Simulation summary

1. Zn3PBi (Pmm2, #25), under biaxial strain of +2.4% in the (001) plane: PBEsol (remark: doubtful) strain-induced change in total energy 3.649 meV per atom
2. Mn6Au8Zn15 (Fm-3m): PBE unit-cell parameter a 12.38 angstrom
3. ScAsSe2Te (R3m, #160), keeping the ScSbSe2Te lattice: PBE+D3(BJ) theoretical band gap 0.8 eV
4. chalcopyrite LiGaTe2: PBE+D3 mean atomic volume 29 Å³/atom
5. AlCu (P4/nmm): SevenNet-0 (machine-learned potential) energy per atom referenced to the CsCl-type structure -4.91 meV per atom
6. SiGe (R3m), +1% biaxial strain in the (0001) plane: GFN1-xTB (tight binding) mean atomic volume 23 Å³/atom
7. Hf (P6/mmm): r2SCAN density of states within about 0.2 eV of the Fermi energy 0.666 states/eV per atom, average Fermi velocity 3.828 10⁵ m/s
8. ZrGeSi (C2/c, #15), uniaxial [001] strain of -1.2%: PBE density of states within about 0.2 eV of the Fermi energy 0.316 states/eV per atom
9. Zr3TiO8 (Pmm2, #25): SevenNet-0 (machine-learned potential) mean atomic volume 11 Å³/atom
10. Pt4Ni4Pd3Si5 (Pm, #6), shear strain of +1.5% between the [010] and [001] directions: r2SCAN density of states within about 0.4 eV of the Fermi energy 0.456 states/eV per atom
11. Sn4C9Si3 (P3m1, #156): rVV10 density of states within about 0.4 eV of the Fermi energy 0.161 states/eV per atom
12. Zr2Nb3CN4 (Immm, #71), under biaxial strain of -3% in the (001) plane: MACE-MPA-0 (machine-learned potential) strain-induced change in total energy 29.16 meV per atom, average in-plane stress (σ_xx + σ_yy)/2 (tensile > 0) -13.91 GPa
13. AlN: HSE06@PBE theoretical minimum direct band gap 5.602 eV [measured: band gap = 6.2 eV (2H, 300 K)]
14. SrInMnO4 (I4mm, #107): rSCAN (remark: not the ground state) magnetization M 0.6 μB per atom
15. NiAs-type CrSb: PBEsol unit-cell parameter a 3.957 angstrom, mass density 7.357 g/cm³, mean nearest-neighbour (NN) spacing 2.704 angstrom [measured: a = 4.107, c = 5.468 Å (hexagonal), density = 7.11 g/cm³ (hexagonal, 298 K)]
16. Sr2TiTaO6 (P4/mmm), +3% uniaxial strain along [100]: r2SCAN density of states within about 0.2 eV of the Fermi energy 0.219 states/eV per atom
17. Pt2Si (P63/mmc), at 12 GPa: PBE (remark: doubtful) unit-cell parameter c 5.956 angstrom
18. HfTi3O8 (C222, #21): MACE-MPA-0 (machine-learned potential) enthalpy of formation -3.3 eV per atom
19. Ag12Sn3Sb (Pmm2, #25), uniaxial [001] strain of -0.8%: PBEsol density of states within about 0.4 eV of the Fermi energy 0.258 states/eV per atom, strain-induced change in total energy 0.273 meV per atom, σ (uniaxial, tension positive) -0.587 GPa
20. In2GaSe3 (C2/m): PBE+D3(BJ) conduction-band effective mass 0.18 m0
21. NaCl-type InP: RPBE enthalpy of formation 0.0 eV per atom [measured: InP (F-43m): formation enthalpy = -75 kJ/mol, or -0.39 eV/atom (298 K, thermochemical tables)]
22. Ti2Ni2GeSi (P21/m), -1% biaxial strain in the (010) plane: LDA mean atomic volume 13 Å³/atom
23. MnSi2 (I4/mcm, #140): PBE mass density 4.903 g/cm³, mean nearest-neighbour (NN) spacing 2.411 angstrom, unit-cell parameter a 5.683 angstrom, unit-cell parameter c 4.660 angstrom, mean Si-site bond distance (CN = 15) 2.779 angstrom [measured: MnSi2 (phase not stated): density = 5.24 g/cm³ (286 K)]
24. GeTiO4 (P312, #149), under biaxial strain of -0.5% in the (0001) plane: PBEsol strain-induced change in total energy 0.240 meV per atom, average in-plane stress (σ_xx + σ_yy)/2 (tensile > 0) -0.117 GPa
25. WSSe, ultrathin sheet: r2SCAN+rVV10 (remark: doubtful) E_vac − E_VBM 5.7 eV
26. Pb2ZnReO6 (Fm-3m, #225): SevenNet-l3i5 (machine-learned potential) incompressibility 130 GPa
27. GaBPSb (P3m1), +0.8% biaxial strain in the (10-10) plane: LDA frequency of the lowest Γ-point optical mode (negative values denote imaginary frequencies) 76.70 cm^-1
28. rocksalt BaTe (Fm-3m, #225): PBEsol mean atomic volume 42 Å³/atom [measured: volume = 42.62 Å³/atom (diffraction)]
29. TiAl2 (Fm-3m, #225), keeping the PtAl2 lattice: PBEsol density of states within about 0.2 eV of the Fermi energy 0.559 states/eV per atom, average Fermi velocity 4.654 10⁵ m/s
30. Ge3SSeTe (Imm2): PET-OMat-S (machine-learned potential) frequency of the lowest Γ-point optical mode (negative values denote imaginary frequencies) -99.81 cm^-1
31. Ba2ZrNbO6 (Fm-3m, #225): MACE-MPA-0 (machine-learned potential) shear modulus (VRH average) 75.53 GPa, Young's modulus E in the Hill approximation 194.0 GPa, total energy with respect to the P4/mmm structure -0.87 meV per atom, VRH Poisson's ratio 0.284, longitudinal sound velocity v_l (polycrystalline) 6.361 km s⁻¹, S-wave velocity of the polycrystalline material 3.491 km s⁻¹
32. Ge2C3 (R3m, #160), under biaxial strain of -3% in the (0001) plane: LDA (remark: doubtful) density of states within about 0.2 eV of the Fermi energy 0.145 states/eV per atom